DFT results

Compound, Symmetry, Case, measured, Method, Remark, Result
dhcp La, -, -, bulk modulus 24.3 GPa (300 K), PET-OMAD-S (machine-learned potential), doubtful: it relaxed to a cell whose proportions differ from the given one's by over 8%, bulk modulus K 29 GPa
Ti-Ga compound Ti2Ga, P63/mmc, -, volume 16.15 Å³/atom (diffraction), PBEsol, -, V/N 15.6 Å^3/atom
Ni-Ag-Ru compound NiAgRu2, I4/mmm, -, -, PBEsol, -, mass density 11.42 g/cm3; avg. NN distance r_NN 2.588 Å; lattice constant a 3.660 Å; c-axis lattice parameter 8.003 Å; mean bond length between the Ru site and its 12 nearest neighbours 2.670 Å
Ti-Ru-Ta compound TiRu2Ta, P4/mmm, -, -, PBE, -, ΔH_f -0.52 eV/atom
W3Nb, Pm-3m, -, -, r2SCAN, -, lowest ω_opt(Γ) (< 0 if imaginary) 101.5 cm⁻¹
TaWC2 (tantalum tungsten carbide), P-6m2, -, -, BLYP, -, DOS within ~0.2 eV of E_F 0.451 states/eV per atom
KCl (potassium chloride), -, -, "longitudinal speed of sound 3.947 km/s (rock salt, single crystal, 298 K, Hill average of single-crystal elastic constants, ultrasonic pulse), transverse speed of sound 2.183 km/s (rock salt, single crystal, 297 K, Hill average of single-crystal elastic constants, resonance), Debye temperature 227 K (from elastic constants at ordinary temperatures)", PBEsol, -, longitudinal sound velocity v_l (polycrystalline) 3.968 km/s; transverse elastic wave velocity in the polycrystal 2.219 km/s; Debye temperature derived from elastic moduli 235.5 K
bcc Na, -, -, "volume 37.98 Å³/atom (78 K, diffraction)", vdW-DF2, -, V/N 35.5 Å^3/atom
HfPtSi (hafnium platinum silicide), F-43m, under biaxial strain of +1.2% in the (001) plane, -, GLLB-SC, -, harmonic average of the effective mass of holes over crystal directions 0.399 m_e
Ti-Al compound TiAl3, P4/mmm, -, -, PBE, -, DOS within ~0.2 eV of E_F 0.762 states/eV per atom; average Fermi velocity 3.825 10⁵ m/s
AlTaCN, P3m1, -, -, PET-MAD-S 1.6 (machine-learned potential), -, lowest ω_opt(Γ) (< 0 if imaginary) 175.2 cm⁻¹
GeC, R-3m, -, -, GFN1-xTB (tight binding), -, average electron effective mass 0.15 m_e